Simulation summary

[rev-vdW-DF2] TiNbS in P4/nmm: average volume per atom = 16.4 A^3/atom
[r²SCAN] Ti6CrFe14Si7 in R-3: average volume per atom = 11.2 A^3/atom
[r²SCAN] tetragonal Nd6YGa in P4/mmm, tetragonal: average volume per atom = 33.1 A^3/atom
[r²SCAN] orthorhombic AlGe in Pbca, orthorhombic: average volume per atom = 20.2 A^3/atom
[r²SCAN] ZnIn4Se5 in P-3m1: average volume per atom = 29.5 A^3/atom
[r²SCAN] Ta2C in Pnnm: average volume per atom = 13.8 A^3/atom [measured: Ta2C (P-3m1): volume 13.77 Å³/atom (293 K, diffraction)]
[r²SCAN+rVV10] monoclinic Mg2In4Se3S5 in Cm, monoclinic: average volume per atom = 23.5 A^3/atom
[r²SCAN+rVV10] orthorhombic La2Te5 in Cmcm, orthorhombic: average volume per atom = 32.1 A^3/atom
[r²SCAN] monoclinic Sc2Ti2O7 in Cm, monoclinic: average volume per atom = 12.3 A^3/atom
[r²SCAN+rVV10] orthorhombic MgSnO2 in Pca21, orthorhombic: average volume per atom = 15.9 A^3/atom
[r²SCAN+rVV10] Rb2Te2 in Pbam: average volume per atom = 38.9 A^3/atom
[r²SCAN] tetragonal Cu6AgAu6 in I4/mmm, tetragonal: average volume per atom = 14.7 A^3/atom
[r²SCAN+rVV10] orthorhombic CdGa2GeAs4 in Pmn21, orthorhombic: average volume per atom = 23.7 A^3/atom
[r²SCAN+rVV10] rhombohedral La3BiS6 in R-3, rhombohedral: average volume per atom = 29.4 A^3/atom
[r²SCAN] orthorhombic Be2B2O5 in Cmc21, orthorhombic: average volume per atom = 7.1 A^3/atom
[r²SCAN+rVV10] rhombohedral Ge2TeI2 in R-3m, rhombohedral: average volume per atom = 31.7 A^3/atom
[r²SCAN] cubic Bi4Rh4O13 in F-43m, cubic: average volume per atom = 12.5 A^3/atom
[r²SCAN] orthorhombic Ge2Si in Cmcm, orthorhombic: average volume per atom = 23.4 A^3/atom
[r²SCAN] orthorhombic Ba3Ta2Si2N8 in Pca21, orthorhombic: average volume per atom = 17.3 A^3/atom
[r²SCAN] monoclinic Mn2NiGa2B2 in P2/m, monoclinic: average volume per atom = 10.5 A^3/atom
[r²SCAN] orthorhombic HgGe6SiSbAs in Imm2, orthorhombic: average volume per atom = 24.7 A^3/atom
[r²SCAN] fcc Ga, spin polarisation off: average volume per atom = 17.9 A^3/atom [measured: Ga (Cmcm): volume 18.68 Å³/atom (257 K, diffraction)]
[r²SCAN] monoclinic W4FeB4 in C2/m, monoclinic: average volume per atom = 10.3 A^3/atom
[r²SCAN] tetragonal LaC2: average volume per atom = 17.1 A^3/atom [measured: volume 16.95 Å³/atom (diffraction)]
[r²SCAN+rVV10] rhombohedral Ag2MgGeTe4 in R-3m, rhombohedral: average volume per atom = 25.0 A^3/atom
[HSEsol] rhombohedral Mg15CdTe32 in R-3, rhombohedral: average volume per atom = 28.7 A^3/atom
[r²SCAN] triclinic La2W2O9: average volume per atom = 13.5 A^3/atom [measured: volume 13.37 Å³/atom (293 K, diffraction)]
[r²SCAN] rhombohedral BiCdIn2O6 in R3, rhombohedral: average volume per atom = 13.7 A^3/atom
[r²SCAN] KHf2Ni2BiSb2 in P3m1: average volume per atom = 24.4 A^3/atom
[r²SCAN] orthorhombic MnRuSn in Cmcm, orthorhombic: average volume per atom = 16.6 A^3/atom
[r²SCAN] cubic Lu2MgO4 in Fd-3m, cubic: average volume per atom = 13.5 A^3/atom
[r²SCAN] VIrGe in F-43m: average volume per atom = 16.2 A^3/atom